DFT results

Li2GeO3 (Cc) by r²SCAN → average volume per atom 11 Å^3/atom; vs experimental value: Li2GeO3 (Cmc21): volume = 10.66 Å³/atom (diffraction)
Al3PAs2 (Imm2) by PET-OMat-S (machine-learned potential) → average volume per atom 23 Å^3/atom
Co2CrTe4 (P-42m) by rVV10 (remark: not the ground state) → crystal density 6.190 g/cm³, average nearest-neighbour interatomic distance 2.506 Å, lattice constant a 5.490 Å, c lattice constant 6.054 Å, average distance from the Te site to its 3 nearest neighbors 2.506 Å
tetragonal GeP (I4mm) by GGA-PBEsol → bulk resistivity × MFP, basal plane 7.791 10⁻¹⁶ Ω m², (ρλ)_c 56.69 10⁻¹⁶ Ω m²
Ni3Rh2 (Immm), (100) plane strained biaxially by -1.5%, remaining dimensions unchanged by DFT-LDA → DOS near E_F (about ±0.2 eV) 1.979 states/eV per atom, highest spin moment of any atom 0.000 μ_B
Hg2MoO8W (C2) by TASK → hole effective mass (harmonic mean over directions) 2.454 m_e
CdPb3Se4 (C2/m) by GLLB-SC → calculated direct band gap 1.601 eV
Ge4TaV (C2/m), pressure: 10 GPa by r²SCAN+SOC → DOS near E_F (about ±0.2 eV) 0.307 states/eV per atom
w-AsB by GGA-PBEsol → E − E_ZB 8.11 meV atom⁻¹
ordered Mg0.25Zn0.75F2 (Immm) by HSE → CBM effective mass 0.48 m_e
Al2SrTe4 (P4/nbm), ε_biax = -2% in the (110) plane by DFT-LDA → calculated direct band gap 1.066 eV
AgLi3Lu3Zn2 (P-62m) by MS-B86bl → DOS near E_F (about ±0.4 eV) 0.804 states/eV per atom
ordered InP0.75Sb0.25 (P3m1) by SCAN (remark: doubtful: it includes the strain energy of another functional's geometry) → ΔE_f -0.3 eV/atom
Ni4PdSc (F-43m), uniaxial [110] strain of +3%, laterally clamped by SG4 → calculated VBM–CBM gap 0.0 eV
Al2As6Ga5Sb (R3m), under uniaxial strain of +3% in the [11-20] direction by r²SCAN → energy difference ΔE with respect to the unstrained lattice 7.126 meV atom⁻¹, uniaxial stress σ (positive in tension) 3.143 GPa
Y2SSe2 (Immm) by r²SCAN → CBM effective mass 0.45 m_e